Simulation summary

Q: What does r2SCAN meta-GGA give for rhodium tin telluride (Rh2SnTe) (#14)?
A: The volume is 18.9 Å³/atom.

Task: estimate the r2SCAN meta-GGA result for Sc3Fe7B2 (R-3m).
Answer: volume 12.7 Å³/atom

Q: What does r²SCAN+rVV10 give for thallium holmium telluride (TlHoTe2) (#166)?
A: The volume is 33.7 Å³/atom.

Experiment gives AlAs (F-43m) a volume of 22.67 Å³/atom (diffraction).
Task: estimate the r2SCAN meta-GGA result for aluminum arsenide (AlAs) (#136).
Answer: volume 24.0 Å³/atom

Task: estimate the r2SCAN meta-GGA result for PuAsN (#63).
Answer: volume 18.0 Å³/atom

Q: What does r2SCAN meta-GGA give for hafnium zinc nitride (Hf3ZnN) (#63)?
A: The volume is 16.3 Å³/atom.

Task: estimate the r2SCAN meta-GGA result for the V-Cr-Rh compound VCr3Rh4 (#139).
Answer: volume 13.6 Å³/atom

Task: estimate the r2SCAN meta-GGA result for nickel palladium sulfide (NiPd2S2) (#72).
Answer: volume 14.5 Å³/atom

Q: What does r²SCAN+rVV10 give for potassium cerium titanium sulfide (K3Ce3TiS8) (#166)?
A: The volume is 28.0 Å³/atom.

Task: estimate the r²SCAN+rVV10 result for Ba5Ga2Bi5 (C2/m).
Answer: volume 37.0 Å³/atom

Task: estimate the r²SCAN+rVV10 result for Pb3Se2S (#71).
Answer: volume 28.0 Å³/atom

Q: What does r2SCAN meta-GGA give for the La-Au compound La2Au17 (#166)?
A: The volume is 19.8 Å³/atom.

Q: What does r2SCAN meta-GGA give for scandium platinum silicide (ScPt2Si2) (#129)?
A: The volume is 16.1 Å³/atom.

Task: estimate the r2SCAN meta-GGA result for the Ca-Cu-Al compound CaCu3Al5 (#63).
Answer: volume 17.2 Å³/atom

Q: What does r²SCAN+U give for bismuth nickel oxide (BiNiO3) (#146)?
A: The volume is 11.6 Å³/atom.

Task: estimate the r²SCAN+rVV10 result for C34H28CoN4O10 (#2).
Answer: volume 9.3 Å³/atom